TiSiO4 in P2, no. 3 (+1.6% uniaxial deformation along [010], cell otherwise fixed) was studied in HSE06 hybrid DFT, where its theoretical lowest direct band-gap energy E_dir equals 5.738 eV.

W2Se3Te in P3m1, no. 156 (+3% (0001) biaxial strain, out-of-plane dimension fixed) was studied in r2SCAN+rVV10, where its theoretical lowest direct band-gap energy E_dir equals 0.844 eV.

Within HSE06 hybrid DFT, Janus SnSSe in P3m1, no. 156 is found to have a theoretical lowest direct band-gap energy E_dir of 2.076 eV.

SbAsV2O8 in P1, no. 1 was studied in r2SCAN meta-GGA, where its theoretical lowest direct band-gap energy E_dir equals 1.603 eV.

ScTaO4 in Cmmm (-3% biaxial strain in the (100) plane) was studied in r2SCAN meta-GGA, where its theoretical lowest direct band-gap energy E_dir equals 2.739 eV.

Within HSE06@PBE, β-Si3N4 (+2% uniaxial strain parallel to [1-100]) is found to have a theoretical lowest direct band-gap energy E_dir of 5.994 eV. As measured, unstrained Si3N4 (cubic spinel, Fd-3m) has a band gap of 4.8 eV (powder, soft X-ray absorption and emission spectroscopy).

YAlO3 in R-3c, no. 167 (+1.5% uniaxial strain parallel to [0001]) was studied in HSE06@PBE, where its theoretical lowest direct band-gap energy E_dir equals 7.109 eV.

Within rSCAN, Li2MgSi2O6 in R-3, no. 148 is found to have a theoretical lowest direct band-gap energy E_dir of 4.462 eV.

PbS in Cmcm, no. 63 was studied in HSE06@PBE, where its theoretical lowest direct band-gap energy E_dir equals 1.735 eV. In the lab, PbS (rocksalt, Fm-3m) shows a smallest direct gap of 0.41 eV (300 K, direct).

CuAlSiSe4 in I-4, no. 82 (-1.5% biaxial strain parallel to (001)) was studied in B3LYP, where its theoretical lowest direct band-gap energy E_dir equals 3.187 eV.

Within HSEsol, InGaB2N4 in P-42m is found to have a theoretical lowest direct band-gap energy E_dir of 3.036 eV.

Within PBE0@PBE, Ga2AlP3 in P3m1 is found to have a theoretical lowest direct band-gap energy E_dir of 3.296 eV.

beta-Ga2O3 in C2/m, no. 12 (+3% uniaxial strain parallel to [010]) was studied in HSE06@PBE, where its theoretical lowest direct band-gap energy E_dir equals 3.854 eV. When unstrained Ga2O3 (β, C2/m) is measured, the smallest direct gap is 4.9 eV (ARPES).

Within HSE03, Au5HI4 in I4/mmm is found to have a theoretical lowest direct band-gap energy E_dir of 0.615 eV.

SiO2 in P6222 (-3% biaxial strain in the (0001) plane) was studied in HSE06@PBE, where its theoretical lowest direct band-gap energy E_dir equals 7.487 eV. Experiment gives unstrained SiO2 (P42/mnm) an optical gap of 8.75 eV (single crystal, 290 K, optical absorption threshold).

PbAl2ZrO6 in R32, no. 155 was studied in HSE06@PBE, where its theoretical lowest direct band-gap energy E_dir equals 4.468 eV.

Within HSE03, carobbiite (KF) is found to have a theoretical lowest direct band-gap energy E_dir of 7.681 eV. When it is measured, the band gap is 10.9 eV (rocksalt, 80 K, direct, Γ15(3/2)-Γ1 interband threshold, optical absorption).

ferroelectric orthorhombic HfO2 (-0.8% uniaxial strain parallel to [010]) was studied in DFT (PBE), where its theoretical lowest direct band-gap energy E_dir equals 4.560 eV. When unstrained HfO2 (phase not stated) is measured, the smallest direct gap is 5.9 eV.

Within B3LYP, CdHgSe2 in P-4m2, no. 115 is found to have a theoretical lowest direct band-gap energy E_dir of 0.792 eV.

Na2CdSnO4 in I-4m2, no. 119 (at p = 3 GPa) was studied in HSE06@PBE, where its theoretical lowest direct band-gap energy E_dir equals 3.463 eV.

KInTe2 in I4/mcm, no. 140 (+4.5% (110) biaxial strain, out-of-plane dimension fixed) was studied in HSE06@PBE, where its theoretical lowest direct band-gap energy E_dir equals 1.968 eV.

Within LDA+SOC, an atomically thin sheet of Ge2SeTe is found to have a theoretical lowest direct band-gap energy E_dir of 0.670 eV.

GeSi2 in C2/c (-3.6% biaxial strain in the (001) plane) was studied in DFT (PBE), where its theoretical lowest direct band-gap energy E_dir equals 0.903 eV.

Ge3Si3N8 in Cc, no. 9 was studied in PW91, where its theoretical lowest direct band-gap energy E_dir equals 3.481 eV.